DFT results

Calculations on Mg3ScAg4 in Im-3m with PET-MAD-S 1.6 (machine-learned potential) yield a B0 of 70 GPa.
With PBE, we obtain for CuAu-ordered Ga2PAs in P-4m2 a B0 of 69 GPa.
Calculations on Hg5STe4 in Imm2 with Stillinger-Weber (force field) yield a B0 of 47 GPa.
With MACE-MPA-0 (machine-learned potential), we obtain for Al5BO in C2 a B0 of 62 GPa.
With PET-MAD-S 1.6 (machine-learned potential), we obtain for Ge3Sn2SiN8 in Pm a B0 of 169 GPa.
Calculations on Ba2CaPbO in P4/mmm with PBEsol yield a B0 of 43 GPa.
Calculations on AlGaAs2 in P4/mmm with GFN1-xTB (tight binding) yield a B0 of 78 GPa.
Calculations on HfTi4N5 in R-3m with PET-MAD-S 1.6 (machine-learned potential) yield a B0 of 247 GPa.
Calculations on TeSe3 in P3121 with PBE+D3(BJ) yield a B0 of 29 GPa.
With PBE, we obtain for In4As3P in P-43m a B0 of 51 GPa.
With EAM (force field), we obtain for NiPtPdAu in Cm a B0 of 193 GPa.
Calculations on SrLa2S2Se2 in Cc with SevenNet-0 (machine-learned potential) yield a B0 of 55 GPa.
Experiment gives Au (Fm-3m) a bulk modulus of 169 GPa (polycrystal, hard-drawn). Calculations on face-centered cubic gold with r2SCAN yield a B0 of 154 GPa.
With MACE-MPA-0 (machine-learned potential), we obtain for LiAl5O8 in Pmna a B0 of 200 GPa.
As measured, FeCoNi (alloy, Fm-3m) has a bulk modulus of 177 GPa (from single-crystal sound velocities). With EAM (force field), we obtain for FeCoNi in P3m1 a B0 of 156 GPa.
Calculations on cubic dicalcium silicide with PBE yield a B0 of 37 GPa.
With MACE-MPA-0 (machine-learned potential), we obtain for Cs3BrI2 in Cmmm a B0 of 10 GPa.
Calculations on KMg2Zn2AsO3 in Amm2 with SevenNet-0 (machine-learned potential) yield a B0 of 58 GPa.
With MACE-MPA-0 (machine-learned potential), we obtain for WMoSi4 in C2/m a B0 of 278 GPa.
With GFN1-xTB (tight binding), we obtain for Si6CSnGe4 in Cm a B0 of 85 GPa.
With EAM (force field), we obtain for Au4Ag in R-3m a B0 of 150 GPa.
Calculations on Ga2BAl3As6 in P31m with SevenNet-0 (machine-learned potential) yield a B0 of 68 GPa.
Calculations on In2Ga2P3As in Cmm2 with PBE+D3(BJ)-ATM yield a B0 of 70 GPa.
Calculations on cubic BaNbO3 with PBE yield a B0 of 169 GPa.